Computed values

Compound, Symmetry, Method, Energy of formation [eV/atom], expt.
C12H22CoO6, P-1, r2SCAN+rVV10, -0.4, -
hexagonal TiAuS2, P6_3/mmc, DFT (r2SCAN), -1.1, -
tetragonal Co6FeMo, P4/mmm, DFT (r2SCAN), 0.1, -
ScTaCoRu, P4mm, DFT (r2SCAN), -0.5, -
Ti4WGe3, I4/mcm, DFT (r2SCAN), -0.6, -
hexagonal Al3PdIr2Zr3, P-62m, DFT (r2SCAN), -1.0, -
orthorhombic Ti5Si4, Pnma, DFT (r2SCAN), -0.8, Ti5Si4 (P41212): formation enthalpy -683 kJ/mol (mass spectrometry)
Tl2SrPu3O12, P-1, r2SCAN+U, -2.3, -